DFT results

* RbF2 (I4/mmm), +3% uniaxial strain parallel to [100]: HSE cell volume per atom 19.9 Å³ per atom
* VSi (P213): DFT-LDA cell volume per atom 12.7 Å³ per atom
* AuSn (P2/m): PBEsol+D3(BJ) cell volume per atom 20.3 Å³ per atom [observed: AuSn (P63/mmc): volume = 22.35 Å³/atom (diffraction)]
* CdSe (Fm-3m), (001) biaxial strain, ε = -1%: HSE cell volume per atom 22.7 Å³ per atom [observed: unstrained CdSe (P63mc): volume = 28.05 Å³/atom (diffraction)]